HSE06 hybrid DFT run on KInTe2 (I4/mcm), neutral Te interstitial, 32-atom cell finished: calculated maximum bandgap in the neighbourhood of the Fermi energy = 1.704 eV, calculated E_gap (HOMO-LUMO) = 1.704 eV
LAK run on chalcopyrite cadmium tin phosphide, Te substitutional on Cd (TeCd), 1 in 8 finished: calculated maximum bandgap in the neighbourhood of the Fermi energy = 0.847 eV, calculated E_gap (HOMO-LUMO) = 0.847 eV; vs experiment: undoped CdSnP2 (chalcopyrite, I-42d): band gap = 1.17 eV (direct, lowest interband transition A)
r2SCAN meta-GGA run on Cd2SnGeAs4 (I-4), neutral Cd vacancy (site 2 of 2), 32-atom cell finished: calculated maximum bandgap in the neighbourhood of the Fermi energy = 0.295 eV, calculated E_gap (HOMO-LUMO) = 0.000 eV
GGA-PBEsol run on At2Cl2Cs2Pb (I4/mmm, No. 139), neutral interstitial H (H(i)), 35-atom cell finished: calculated maximum bandgap in the neighbourhood of the Fermi energy = 1.600 eV, calculated E_gap (HOMO-LUMO) = 1.600 eV
DD-PBE0 run on ordered In0.25Al0.75N (P21, No. 4), neutral In antisite on the Al site (InAl) (site 1 of 3), 32-atom cell finished: calculated maximum bandgap in the neighbourhood of the Fermi energy = 4.105 eV, calculated E_gap (HOMO-LUMO) = 4.105 eV
r2SCAN+rVV10 run on ordered Ga0.6Al0.4N (Imm2, No. 44) finished: calculated maximum bandgap in the neighbourhood of the Fermi energy = 3.051 eV, calculated E_gap (HOMO-LUMO) = 3.051 eV; vs experiment: Ga0.6Al0.4N (alloy, wurtzite, P63mc): band gap = 4.22 eV (film, 295 K, optical transmission)
GGA-PBEsol run on Cd3Hg2MgS6 (Cm, No. 8), Ga substitutional on Hg (GaHg) (site 1 of 2), 1 in 6 finished: calculated maximum bandgap in the neighbourhood of the Fermi energy = 0.679 eV, calculated E_gap (HOMO-LUMO) = 0.000 eV
HSE06 hybrid DFT run on Al4Ga4NP7 (P1, No. 1), Hg substitutional on Ga (HgGa) (site 3 of 4), 1 in 8 finished: calculated maximum bandgap in the neighbourhood of the Fermi energy = 1.618 eV, calculated E_gap (HOMO-LUMO) = 0.000 eV
HSE06 hybrid DFT run on AcHgIO6 (P312, No. 149), neutral interstitial Cu (Cu(i)), 27-atom cell finished: calculated maximum bandgap in the neighbourhood of the Fermi energy = 2.101 eV, calculated E_gap (HOMO-LUMO) = 0.000 eV
r2SCAN+D3(BJ)-ATM run on BaBiCuTe3 (P-1, No. 2), neutral Bi vacancy (VBi), 36-atom cell finished: calculated maximum bandgap in the neighbourhood of the Fermi energy = 1.248 eV, calculated E_gap (HOMO-LUMO) = 0.000 eV
r2SCAN meta-GGA run on chalcopyrite copper gallium sulfide (I-42d, No. 122) finished: calculated maximum bandgap in the neighbourhood of the Fermi energy = 1.252 eV, calculated E_gap (HOMO-LUMO) = 1.252 eV; vs experiment: band gap = 2.49 eV
r2SCAN meta-GGA run on ordered In0.5Ga0.5Se0.75Te0.25 (P1, No. 1), Hg substitutional on Ga (HgGa) (next to 1 Ga and 3 Se), 1 in 8 finished: calculated maximum bandgap in the neighbourhood of the Fermi energy = 0.728 eV, calculated E_gap (HOMO-LUMO) = 0.000 eV
GGA-PBEsol run on AuC16Si15 (Cm, No. 8) (remark: doubtful: the moment doesn't fit the electron count, so bands are partly filled on this k-mesh) finished: calculated maximum bandgap in the neighbourhood of the Fermi energy = 1.460 eV, calculated E_gap (HOMO-LUMO) = 0.000 eV
GFN1-xTB (tight binding) run on tetragonal silver tetraiodomercurate finished: calculated maximum bandgap in the neighbourhood of the Fermi energy = 3.265 eV, calculated E_gap (HOMO-LUMO) = 3.265 eV; vs experiment: Ag2HgI4 (I-4): band gap = 2.45 eV (nanostructure, diffuse reflectance)
GGA-PBEsol run on AlLa2O6Sc (R3, No. 146) finished: calculated maximum bandgap in the neighbourhood of the Fermi energy = 4.144 eV, calculated E_gap (HOMO-LUMO) = 4.144 eV
evGW0@PBEsol run on tribarium silicate (Ba3SiO5) (I4/mcm, No. 140) finished: calculated maximum bandgap in the neighbourhood of the Fermi energy = 5.275 eV, calculated E_gap (HOMO-LUMO) = 5.275 eV
DD-r2SCANH run on ordered Ga0.25Al0.75N (I-42m, No. 121), neutral Al antisite on the Ga site (AlGa), 40-atom cell finished: calculated maximum bandgap in the neighbourhood of the Fermi energy = 5.492 eV, calculated E_gap (HOMO-LUMO) = 5.492 eV; vs experiment: Ga0.25Al0.75N (alloy, wurtzite, P63mc): band gap = 5.25 eV (film, 300 K, deep-UV photoluminescence)
HSE06 hybrid DFT run on potassium dichloroiodate (KICl2) (P63/mmc, No. 194) finished: calculated maximum bandgap in the neighbourhood of the Fermi energy = 3.197 eV, calculated E_gap (HOMO-LUMO) = 3.197 eV
HSE06 hybrid DFT run on barium zinc oxysulfide (BaZnOS) (P3m1, No. 156), Cl substitutional on O (ClO), 1 in 9 finished: calculated maximum bandgap in the neighbourhood of the Fermi energy = 3.132 eV, calculated E_gap (HOMO-LUMO) = 0.000 eV; vs experiment: undoped BaZnOS (Cmcm): optical gap = 3.9 eV (give or take 0.3, at an unstated temperature, by diffuse-reflectance spectroscopy)
r2SCAN+D4 run on ordered Ga0.625Al0.375P0.375As0.625 (P3m1, No. 156), neutral native Ga interstitial (Ga(i)), 48-atom cell finished: calculated maximum bandgap in the neighbourhood of the Fermi energy = 1.190 eV, calculated E_gap (HOMO-LUMO) = 0.000 eV
LAK run on Pb7S3Se4 (C2/m) finished: calculated maximum bandgap in the neighbourhood of the Fermi energy = 1.019 eV, calculated E_gap (HOMO-LUMO) = 1.019 eV
HSE06 hybrid DFT run on ordered In0.125Ga0.875P0.625As0.375 (Pm, No. 6), Si substitutional on Ga (SiGa) (site 2 of 7), 1 in 28 finished: calculated maximum bandgap in the neighbourhood of the Fermi energy = 1.522 eV, calculated E_gap (HOMO-LUMO) = 0.000 eV
GGA-PBEsol run on Ca2CrN3 (P-1, No. 2), Na substitutional on Ca (NaCa) (site 1 of 2), 1 in 12 finished: calculated maximum bandgap in the neighbourhood of the Fermi energy = 0.593 eV, calculated E_gap (HOMO-LUMO) = 0.000 eV
HISS run on MgCdSSe (Cm), neutral Mg vacancy (next to 3 S and 1 Se), 36-atom cell finished: calculated maximum bandgap in the neighbourhood of the Fermi energy = 1.952 eV, net spin magnetization integrated over the cell = 2 Bohr magnetons, largest local magnetic moment (spin contribution) = 0.605 Bohr magnetons
HISS run on In7GaSe6S2 (P1) finished: calculated maximum bandgap in the neighbourhood of the Fermi energy = 1.628 eV, calculated E_gap (HOMO-LUMO) = 1.628 eV
DSH run on Rb3AuSn4 (Pmmn), Ni substituting for Au, 1 in 4 (remark: doubtful) finished: calculated maximum bandgap in the neighbourhood of the Fermi energy = 0.793 eV, calculated E_gap (HOMO-LUMO) = 0.793 eV
HSE06+D3(BJ) run on At3Sb (R-3, No. 148) finished: calculated maximum bandgap in the neighbourhood of the Fermi energy = 1.926 eV, calculated E_gap (HOMO-LUMO) = 1.926 eV
AK13 run on In5GaP4As2 (P-4m2), Ge substituting for P (next to 4 In), 1 in 8 finished: calculated maximum bandgap in the neighbourhood of the Fermi energy = 1.038 eV, calculated E_gap (HOMO-LUMO) = 0.000 eV
r2SCAN meta-GGA run on RbK2Cl3 (Immm) finished: calculated maximum bandgap in the neighbourhood of the Fermi energy = 5.705 eV, calculated E_gap (HOMO-LUMO) = 5.705 eV
r2SCAN+rVV10 run on Br5Cs2IZr (I4mm, No. 107), neutral interstitial Li (Li(i)), 36-atom cell (remark: doubtful) finished: calculated maximum bandgap in the neighbourhood of the Fermi energy = 2.460 eV, calculated E_gap (HOMO-LUMO) = 0.000 eV
HSE06 hybrid DFT run on Cd4Hg3S5Se2 (Cm, No. 8), Cl substitutional on Se (ClSe) (next to 3 Cd and 1 Hg), 1 in 6 finished: calculated maximum bandgap in the neighbourhood of the Fermi energy = 0.242 eV, calculated E_gap (HOMO-LUMO) = 0.000 eV
GGA-PBEsol run on La3SeO3 (R-3), neutral Se vacancy, 28-atom cell finished: calculated maximum bandgap in the neighbourhood of the Fermi energy = 1.964 eV, calculated E_gap (HOMO-LUMO) = 0.000 eV